Simulation summary

At the DFT (r2SCAN) level, Bi2Ca4O (I4/mmm) shows a shear modulus μ of 34 GPa and a tensile modulus of 83 GPa.

According to r2SCAN+rVV10, melilite-type BeCa2Si2O7 has a net magnetization of 0.00 μB per atom.

At the hybrid DFT (HSE06) level, MgWO4 (magnesium tungstate) (C2/m) shows a computed minimum direct band gap of 5.93 eV and a computed band gap including spin-orbit coupling of 5.88 eV. In the lab, MgWO4 (wolframite, P2/c) shows a band gap of 4.06 eV (direct, optical absorption). In the lab, MgWO4 (wolframite, monoclinic, P2/c) shows a band gap of 4.06 eV.

At the r2SCAN+rVV10 level, a (11-2)-oriented surface of CsI4 (P2_1/c) shows an E_surf of 0.19 J m-2.

According to r2SCAN+rVV10, PtBa12Na15As16 (Cm) has a volumetric mass density of 4.67 g/cm^3, an energy above the lowest-energy combination of other phases of 28 meV atom⁻¹, a cohesive energy of 3.21 eV atom⁻¹ and an electronic density of states at the Fermi level N(EF) of 0.18 per eV per atom.

According to DFT (r2SCAN), SnCa3Te4 (P4/mmm) has a formation energy of the most stable exchange antisite pair of 0.27 eV.

At the RPBE level, a (211)-oriented surface of FeGdB4 (Pbam) shows a H adsorption energy (RPBE) of -1.21 eV.

At the DFT (r2SCAN) level, an interstitial boron atom in Zr5YN4 (C2/m) shows a binding energy of a single interstitial B atom of 1.94 eV, a lattice volume expansion due to a single boron interstitial of 5.0 Å3 and a change in total cell magnetisation on addition of one boron atom of 0.00 Bohr magnetons.

At the DFT (r2SCAN) level, the (02-3) surface of Sr8BiZr7O24 (P-1) (remark: perhaps lowered by a distortion) shows an E_surf of 1.13 J m-2.

At the r2SCAN, against HSE06's band edges level, Cr on Ga's site in GaAlSb2 (R3m) shows an acceptor ionization energy of 0.38 eV and a deepest defect transition level, from the nearer of the VBM and CBM of 0.38 eV.

At the DFT (r2SCAN) level, Ru3Ba2O10 (C2/m) shows a volume of 13.0 Å^3/atom.

At the r2SCAN+U level, the (11-1) surface of wolframite-type MnMoO4 (P2/c) shows an E_surf of 0.69 J m-2.

At the DFT (r2SCAN) level, Sn2K2O3 (I2_13) shows a computed bandgap of 1.50 eV.

At the DFT (r2SCAN) level, a (11-1)-oriented surface of Al3Ag7 (C2/m) shows a work function Φ of 4.40 eV.

At the DFT (r2SCAN) level, a (210)-oriented surface of spinel Cr2CuTe4 shows an E_surf of 0.63 J m-2.

According to DFT (r2SCAN), a (010)-oriented surface of AlInTe3 (Cc) has an ionisation energy of 5.35 eV.